crystal & symmetry & case & theory & remark & result & lab value \\
\hline
ZrAsSe & Immm & - & DFT-r2SCAN & - & formation energy -1.28 eV/atom & - \\
ZrBe$_{8}$Sn$_{7}$As$_{16}$ & I-4 & (101) facet & DFT-r2SCAN & may be polar & specific surface energy 0.91 J/m^2 & - \\
Ga$_{4}$As$_{2}$O$_{9}$ & Pbam & - & DFT-r2SCAN & - & ε(0) 11.5 & - \\
Bi$_{3}$GaO$_{6}$ & Cmc2$_{1}$ & - & r2SCAN+rVV10 & - & mean atomic volume 15.2 A^3/atom & - \\
SrMgP2O7 & P21/c & - & DFT-HSE06 & - & calculated smallest direct gap 7.36 eV; ρ$_{calc}$ 3.35 g/cm³; energy relative to competing phases -5 meV per atom & - \\
(NO$_{2}$)NbF$_{6}$ & Cmmm & - & r2SCAN+rVV10 & - & formation energy -2.30 eV/atom & - \\
Lu$_{2}$CBi & P6$_{3}$/mmc & - & DFT-r2SCAN & - & E$_{surf}$ for the lowest-energy termination of the most easily formed face in the C-rich limit 0.89 J/m^2; WF of the most easily formed facet in its most stable termination at the carbon-rich chemical potential limit 4.91 eV & - \\
Nb4Au & R-3m & (11-20) surface & DFT-r2SCAN & - & work function φ 4.30 eV & - \\
NaInO$_{2}$ (sodium indate) & R-3m & (10-14) facet & HSE06, as a correction to r2SCAN+rVV10 & - & ionization potential from the HSE06 hybrid functional 6.05 eV; electron affinity χ of the lowest-energy surface calculated with HSE06 2.24 eV & - \\
Ca$_{8}$H & Fm-3m & no spin & DFT-r2SCAN & - & ρ$_{calc}$ 1.61 g/cm³; atomisation energy per atom 2.18 eV/atom; total density of states (TDOS) at E$_{F}$ 0.794 per eV per atom & - \\
KPb4Se5 & C2/m & - & r2SCAN+rVV10 & - & shear modulus μ 18 GPa; tensile modulus 47 GPa & - \\
HfZr$_{4}$TiSi$_{4}$ & P4/m & - & DFT-r2SCAN & - & magnetic moment 0.00 Bohr magnetons per atom & - \\
AlPO$_{4}$ (aluminum phosphate) & P2$_{1}$ & - & DFT-r2SCAN & - & mean atomic volume 15.3 A^3/atom & AlPO4 (P3121): volume = 12.89 Å³/atom (diffraction) \\
ordered In$_{0.875}$Ga$_{0.125}$As & F-43m & - & HSE06+D3 & - & formation energy -0.29 eV/atom & - \\
NdCu2Ga2(112) surface & I4/mmm, tetragonal & - & the study of adsorption in HSE06 (starting from r2SCAN's structures) & - & adsorption energy E$_{ads}$ of S at the HSE06 level -1.74 eV & - \\
Y2TaC2 & C2/c & - & DFT-r2SCAN & - & ρ$_{calc}$ 7.34 g/cm³; energy relative to competing phases -13 meV per atom; atomisation energy per atom 6.84 eV/atom; total density of states (TDOS) at E$_{F}$ 0.39 per eV per atom & - \\
CaHg(CO$_{3}$)$_{2}$ & R-3 & - & DFT-r2SCAN & - & formation energy -1.73 eV/atom & - \\
Ag2MgSiTe4 & I-42m, tetragonal & - & r2SCAN+rVV10 & - & ρ$_{calc}$ 5.25 g/cm³; energy relative to competing phases 30 meV per atom; atomisation energy per atom 3.17 eV/atom & - \\
InAsSe & C2/m & - & the single-layer tool (HSE06, on r2SCAN+rVV10's structure) & - & isolated monolayer bandgap (HSE06) 0.89 eV & - \\
LaAg$_{3}$Sn$_{2}$ & C2/m & - & r2SCAN+rVV10 & - & mean atomic volume 22.7 A^3/atom & - \\
Ni$_{2}$Rh$_{3}$ & C2/m & (11-2) facet & DFT-r2SCAN & - & work function φ 4.96 eV & - \\
Mg$_{2}$NiScPO$_{3}$ & P4/nmm & - & DFT-r2SCAN & - & ρ$_{calc}$ 3.62 g/cm³; energy relative to competing phases 475 meV per atom; atomisation energy per atom 5.07 eV/atom; total density of states (TDOS) at E$_{F}$ 0.19 per eV per atom & - \\
YInTe$_{2}$ & R-3m & start: HSE06 & GW (G0W0@HSE06) & - & calculated VBM–CBM gap 0.57 eV & - \\
Na$_{2}$Co$_{12}$P$_{7}$ & P-6 & - & DFT-r2SCAN & - & formation energy -0.48 eV/atom & - \\